{"compound": "In2SMoO8", "space_group": "No. 65", "method": "r2SCAN", "remark": "without LO-TO splitting", "top optical phonon [cm⁻¹]": 832}
{"compound": "arsenic triselenide", "space_group": "No. 164", "system": "1 GPa", "method": "rev-vdW-DF2", "remark": "without LO-TO splitting", "top optical phonon [cm⁻¹]": 252}
{"compound": "AgInGa4S4Se4", "space_group": "No. 111", "method": "BLYP", "energy of mixing from AgIn5S4Se4 and AgGa5S4Se4 in the P-42m structure [meV/atom]": 8.250}
{"compound": "AgCuGa", "space_group": "No. 9", "method": "PBEsol", "density of states within about 0.2 eV of the Fermi level [states/eV per atom]": 0.286, "Drude plasma energy (mean over directions) [eV]": 7.488, "resistivity times mean free path, ρλ (mean over directions) [10⁻¹⁶ Ω m²]": 9.405}
{"compound": "cubic cesium cadmium chloride", "system": "biaxial ε_∥ = +3%, (001) plane", "method": "SevenNet-0+D3(BJ) (machine-learned potential)", "energy relative to the unstrained cell [meV/atom]": 9.360, "mean in-plane stress, positive in tension [GPa]": 1.609}
{"compound": "Ti4RuCu", "space_group": "No. 123", "method": "r2SCAN", "density [g/cm³]": 6.454, "mean distance to the nearest neighbour [Å]": 2.667, "lattice constant a [Å]": 3.023, "lattice constant c [Å]": 10.02, "mean distance from the Cu site to its 12 nearest neighbours [Å]": 2.808}
{"compound": "zinc telluride", "system": "biaxial ε_∥ = +2.25%, (111) plane", "method": "Stillinger-Weber (force field)", "energy relative to the unstrained cell [meV/atom]": 8.030, "mean in-plane stress, positive in tension [GPa]": 2.062}
{"compound": "CSi9", "space_group": "No. 82", "method": "HSE06", "calculated band gap [eV]": 1.3}
{"compound": "Sb2Se2Te", "space_group": "No. 160", "method": "rVV10", "volume [Å³ per atom]": 30, "lab value": "volume = 28.79 Å³/atom (diffraction)"}
{"compound": "Nb2W3Co4", "space_group": "No. 164", "method": "PBEsol+SOC", "net moment [μB per atom]": 0.8}
{"compound": "Mn2FeAl3", "space_group": "No. 123", "method": "PBEsol", "lattice constant a [Å]": 2.833, "lattice constant c [Å]": 9.086, "density [g/cm³]": 5.618, "mean distance to the nearest neighbour [Å]": 2.486, "shortest distance from Al to its first shell of neighbours [Å]": 2.430, "longest distance from Al to its first shell of neighbours [Å]": 3.168}
{"compound": "Na2TaBiO6", "space_group": "No. 146", "system": "biaxial ε_∥ = -0.8%, (0001) plane", "method": "DD-r2SCANH", "calculated smallest direct gap [eV]": 3.716}
{"compound": "Mg2Cd3S5", "space_group": "R-3m", "system": "+1% biaxial strain in the (10-10) plane", "method": "PBEsol", "lowest optical phonon at the zone centre (negative if imaginary) [cm⁻¹]": 49.46}
{"compound": "Sn2Pb3Se2Te3", "space_group": "No. 160", "system": "-1.6% [1-100] uniaxial strain", "method": "PBEsol", "calculated band gap [eV]": 0.0}
{"compound": "Ag2LiAsTeSe3", "space_group": "No. 1", "method": "HISS+SOC", "hole mass (harmonic mean over directions) [m_e]": 0.338, "energy of mixing from Ag2LiAsSe4 and Ag2LiAsTe4 in the I-4 structure [meV/atom]": 3.340}
{"compound": "Na2PdH4", "space_group": "No. 139", "method": "HSE06", "energy of formation [eV per atom]": -0.3}
{"compound": "Mg2Ti3Ag", "space_group": "No. 123", "method": "PBEsol", "remark": "doubtful: it relaxed to a cell whose proportions differ from the given one's by over 8%", "lowest optical phonon at the zone centre (negative if imaginary) [cm⁻¹]": 109.5}
{"compound": "ZrTi3Sb2P2", "space_group": "P3m1", "method": "PBEsol", "volume [Å³ per atom]": 18}
{"compound": "Hf4PtCu", "space_group": "P4/mmm", "method": "HSE06", "lowest optical phonon at the zone centre (negative if imaginary) [cm⁻¹]": 56.67}
{"compound": "Mn3FeAl6", "space_group": "No. 38", "method": "PET-OMat-S (machine-learned potential)", "bulk modulus [GPa]": 117}
{"compound": "silver selenide", "space_group": "No. 164", "method": "r2SCAN", "remark": "without LO-TO splitting", "top optical phonon [cm⁻¹]": 108}
{"compound": "ScInAl2N4", "space_group": "P2/m", "system": "at 6 GPa", "method": "WC", "volume [Å³ per atom]": 10}
{"compound": "ZrNi2Ag3", "space_group": "P6/mmm", "method": "HSE03", "density of states within about 0.2 eV of the Fermi level [states/eV per atom]": 0.509}
{"compound": "PbMg5Se6", "space_group": "C2/m", "method": "r2SCAN+rVV10", "hole mass (harmonic mean over directions) [m_e]": 0.640}